Formula, Space group, Case, Method, Theoretical energy gap [eV], measured
AlN2P, -, ultrathin sheet, LDA, 1.56, -
orthorhombic AuInO, No. 67, -2% equibiaxial strain in (100), PBEsol, 0.00, -
Heusler Ga2IrLi, -, -, r²SCAN, 0.00, "band gap = 0 eV (a metal, no gap)"
cubic F6K2Ni, No. 225, -, HSEsol, 4.13, -
MnFe3Ni12, P4/mmm, -0.8% biaxial strain in the (001) plane, PBEsol, 0.00, -
CsTlCl3, Fm-3m, -3% biaxial strain in the (001) plane, PBE, 0.64, unstrained CsTlCl3 (perovskite): optical gap = 2.5 eV (approximate)
tetragonal HfO4Sn, No. 88, -, GW (G0W0@PBE), 4.60, -
triclinic CdMgO4Zn2, No. 1, -, PBE0, 3.21, -
MgO2Pb, -, ultrathin sheet, HSE06, 3.64, -
cubic HfMnOsV, No. 216, -, PBE+rVV10L, 0.00, -
TiMoS2Se2, P3m1, +1% uniaxial strain along [11-20], LDA, 0.00, -
cubic H3Mg3N, No. 221, -, HSE06@PBE, 4.44, -
orthorhombic O8Si2SnTi, No. 71, same cell size and shape as SnGeSi2O8, PBEsol, 1.86, -
Ag3CdNiSe4, P-43m, spins alternating (001) planes, RPBE, 0.00, -
trigonal GePb4Sn, No. 156, under 1.5 GPa, PBE+D3(BJ), 0.00, -
L12 CuPt3, Pm-3m, +1.2% shear strain between [110] and [001], PBE, 0.00, -
KLiH2S2, P-4m2, at 8 GPa, PBE0, 4.26, -
orthorhombic GaIn3PSb3, No. 38, same cell size and shape as In3GaAsSb3, rSCAN, 0.00, -
orthorhombic O3PbRb2, No. 36, -3% equibiaxial strain in (001), HSE06@PBE, 2.73, -
orthorhombic AuCoGeSi, No. 31, "-3.6% (010) biaxial strain, out-of-plane dimension fixed", rev-vdW-DF2, 0.00, -
tetragonal AgLiSe, No. 129, +1% equibiaxial strain in (001), LDA, 0.00, -
tausonite (O3SrTi), -, -, PBEsol, 1.77, "band gap = 3.3 eV (cubic perovskite, indirect, approximate)"
tetragonal HfN2Pb, No. 129, -, HSE06, 1.31, -
MgZnO2, P3m1, -, PBEsol+D3(BJ), 1.86, "MgZnO2 (alloy, P63mc): band gap = 4.5 eV (film)"